Compound & Symmetry & Case & Method & Remark & Result & measured \\
\hline
Al5Ir & Pmmm & - & HISS & - & volume 14.9 Å^3/atom & - \\
CsCl-type cobalt monosilicide & Pm-3m & - & MS-B86bl & - & formation energy -0.44 eV per atom & CoSi (FeSi type, P213): formation enthalpy -24 kcal/mol \\
K4CdAs2 & R-3m & at 6 GPa & r2SCAN & - & a-axis lattice constant 5.335 Å; lattice parameter c 26.12 Å; ρ_calc 3.239 g cm⁻³; mean nearest-neighbour (NN) spacing 2.829 Å; shortest Cd nearest-neighbour distance 2.416 Å; longest Cd–X distance (X = first-shell neighbor) 2.416 Å & K4CdAs2 (R-3m) at ambient pressure: a = 5.797, c = 27.724 Å (diffraction structure determination) \\
NbRu5Si4 & P4/mmm & - & r2SCAN & - & volume 13.0 Å^3/atom & - \\
AgY2NaSe4 & P2/m & -3% uniaxial strain along [010], other dimensions held & r2SCAN & - & lowest zone-center optical phonon frequency (negative if imaginary) 20.67 cm^-1 & - \\
NiTa & P4/nmm & +1.5% biaxial strain in the (001) plane & PBEsol & without LO-TO splitting & highest Γ-point phonon frequency 222 cm^-1 & - \\
magnesium metagermanate ilmenite & - & -1.5% biaxial strain in the (10-10) plane & r2SCAN & - & volume 9.5 Å^3/atom & unstrained MgGeO3 (R-3): volume 9.67 Å³/atom (diffraction) \\
hexagonal lithium peroxide & - & - & PBEsol+D3(BJ) & - & computed energy gap 2.08 eV & optical gap 3.0 eV (powder, 295 K, UV/Vis diffuse reflectance) \\
Pb2BiNbO6 & C2/m & - & PBEsol & - & polycrystalline transverse sound velocity 1.911 km/s; Debye temperature ΘD from the average sound velocity 261.3 K & - \\
Rb6H4IBr & C2/m & - & PET-OMat-S (machine-learned potential) & - & volume 34.5 Å^3/atom & - \\
GaZr6Si & Pm-3 & - & PET-OMat-S (machine-learned potential) & - & bulk modulus B0 98 GPa & - \\
ZnBaGe & P63/mmc & - & HSEsol & - & computed energy gap 0.00 eV & - \\
AuCuTi & I4mm & - & PBEsol & - & formation energy -0.33 eV per atom & - \\
Mo4W3Ta & Pmmm & -0.75% biaxial strain in the (100) plane & HSE06 & - & computed energy gap 0.00 eV & - \\
Zr2CSi & Pmc21 & - & PBEsol & - & volume 14.3 Å^3/atom & - \\
Ru4Sr2Ge2AsP & Amm2 & +2% biaxial strain in the (100) plane, other dimensions held & r²SCAN+rVV10 & - & computed energy gap 0.00 eV & - \\
indium(III) phosphate & Cmmm & +3.6% shear strain between [010] and [100] & HSE06 & - & computed smallest direct gap 3.164 eV; E(ε) − E(0) 2.055 meV/atom; tangential stress 1.880 GPa & - \\
Zn4MoZr & F-43m & -0.5% biaxial strain in the (111) plane & HSE06 & - & volume 15.1 Å^3/atom & - \\
Li2NaKTe2 & P4mm & - & WC & - & volume 27.2 Å^3/atom & - \\
Pb3SnS3Se & R3m & - & LAK & doubtful: it includes the strain energy of another functional's geometry & formation energy -0.62 eV per atom & - \\
Sn4SiGe5 & Imm2 & -1% biaxial strain in the (010) plane & MACE-MPA-0 (machine-learned potential) & - & lowest zone-center optical phonon frequency (negative if imaginary) 33.68 cm^-1 & - \\
calcite-type scandium borate & - & - & PET-MAD-S 1.6 (machine-learned potential) & - & isotropic average of the lattice thermal conductivity tensor at 300 K 15.97 W/mK; lattice thermal conductivity perpendicular to the c axis at 300 K 15.70 W/mK; c-axis lattice thermal conductivity at 300 K 16.51 W/mK; mean phonon thermal conductivity κph at 300 K, excluding phonon-isotope scattering 16.13 W/mK & thermal conductivity 23 W/(m K) (along c, 300 K, absolute steady-state longitudinal heat flow) \\
Sn3Rh4Nb4Sb & P-43m & +1% biaxial strain in the (111) plane & HSE03 & - & DOS near EF (about ±0.4 eV) 0.775 states/eV per atom; E(ε) − E(0) 3.257 meV/atom; half-trace of the in-plane stress tensor (compression negative) 2.642 GPa & - \\
aluminum oxide & Cmc21 & +2% biaxial strain in the (001) plane & PBEsol & without LO-TO splitting & highest Γ-point phonon frequency 1006 cm^-1 & unstrained Al2O3 (corundum, R-3c): highest zone-centre phonon 751 cm⁻¹ (ceramic, Raman backscattering) \\